When S substituting for Te in Zn4TeSe3 [P-43m] (1 in 4) is calculated with PBE+D3, the calculated width of the largest electronic gap close to EF is 1.370 eV and the calculated ε(lowest unoccupied) − ε(highest occupied) is 1.370 eV.

We ran DFT-LDA on the (100) SiTi surface [Cmmm, #65] (9.1 Å thin film) (remark: doubtful: it includes the strain energy of another functional's geometry) and found that its surface energy σ is 2.02 J/m².

When GeHfO₈Sn₂ [Immm, #71] is calculated with DFT (PBE), the volume is 12.0 Å3/atom.

As measured, OSn (P4/nmm) has an ionisation energy of 4.65 eV (film, p-type, measured in air, photoelectron spectroscopy in air). We ran PBE+D3(BJ) on a free-standing 2D crystal of alpha-OSn [P4/nmm, #129] (N = 2 layers) and found that its ionization energy is 4.52 eV.

When a sheet of PtS2 [P-3m1] (1 layer) is calculated with PBE+D3(BJ), the me* is 0.39 mₑ.

We ran WC on the (110) HfSiTa surface [Fmmm, #69] (8.9 Å thin film) and found that its density of states N(E) averaged over approximately EF ± 0.2 eV is 0.758 states/eV per atom.

In the lab, O3SrTi (cubic perovskite, Pm-3m) shows an ionisation energy of 7.5 eV ((001) face, photoelectron spectroscopy). When the (100) tetragonal O₃SrTi surface (5.6 Å thin film) is calculated with PBE+U, the ionization energy is 5.10 eV.

We ran MACE-MPA-0 (machine-learned potential) on the (112̄0) C₂SiTa surface [P6₃mc, #186] (6.4 Å thin film) and found that its surface energy σ is 1.68 J/m².

We ran PBE+U+D3(BJ) on Zn2TeS [P-4m2] (remark: doubtful) and found that its static relative permittivity is 10.4.

We ran DFT (PBEsol) on C₂SiZr [P6₃mc, #186] and found that its a-axis lattice constant is 3.286 angstrom and its cell parameter along the c axis is 11.23 angstrom.

We ran DFT (PBE) on the (010) GeSi₃Sn₂ surface [Cm, #8] (film thickness: 6.2 Å, termination: H) and found that its surface energy γ relative to the bulk crystal and gas-phase H₂ is 0.185 J/m².

We ran DFT (PBEsol) on a neutral Hf monovacancy (V_Hf) in ordered Hf₀.₅Zr₀.₅N [P4/mmm, #123] (biaxially strained by -0.8% in the (001) plane, cell of 32 atoms) and found that its mean radial displacement of the defect's first coordination shell (positive outward) is 0.067 angstrom and its max. displacement of host atoms is 0.087 angstrom.

When the (110) CsCl-type BrCs surface (15.0 Å thin film) is calculated with DFT (PBEsol), the EA is 1.25 eV.

When N-site C (C_N) in Hf₃N₂O₃ [Cmcm, #63] (25% C doping) is calculated with DFT (PBE) (remark: doubtful), the total spin moment per cell is 1 Bohr magnetons and the maximum local spin moment is 0.222 Bohr magnetons.

We ran DFT (PBE) on a neutral Al monovacancy (V_Al) in Al₂Cu [P3̄m1, #164] (27-atom simulation cell, Cu-rich chemical potentials) and found that its ΔEf is 1.04 eV.

We ran DFT (PBE) on a neutral Br monovacancy (V_Br) in cubic Br₆Rb₂Te (pure-element reservoirs, 36-atom supercell) and found that its ΔEf is 1.48 eV.

When a sheet of HfSnS4 [P2/m] (2 layers) is calculated with rev-vdW-DF2, the cleaving energy is 0.30 J/m².

When Sn-site Al (Al_Sn) (next to 1 Si and 3 Sn) in ordered Sn₀.₄Si₀.₆ [C2/m, #12] (sublattice concentration 1/12) is calculated with r2SCAN meta-GGA, the density of states N(E) averaged over approximately EF ± 0.4 eV is 0.090 states/eV per atom.

We ran DFT (PBEsol) on TiVMnFe [P4mm] and found that its E_f is -0.35 eV atom⁻¹.

We ran WC on Ge-site Sb (Sb_Ge) (site 2 of 2) in ordered Ge₁.₅Si₁.₅N₄ [C2, #5] (sublattice concentration 1/6) (remark: doubtful: it includes the strain energy of another functional's geometry) and found that its substitution energy E_sub is 3.65 eV.

We ran DFT (PBE) on the (111) surface of L12 Fe3Ni [Pm-3m] (10.0 Å film) and found that its electron work function is 4.69 eV.

We ran DFT (PBE) on the (100) tetragonal ClOY surface [P4/nmm, #129] (7.8 Å thin film) and found that its nearest-neighbor distance averaged over all atoms is 2.409 angstrom, its film thickness measured between the outermost atomic centers is 6.098 angstrom and its minimum atomic pair distance r_min is 2.158 angstrom.

When Sn-site Sb (Sb_Sn) in ordered Sn₀.₁Si₀.₉ [R3m, #160] (sublattice concentration 1/4) is calculated with r2SCAN+rVV10, the substitution energy E_sub is 0.40 eV.

When the (001) tetragonal P₂Zn surface (18.4 Å thin film) is calculated with PW91, the ionization energy is 5.01 eV.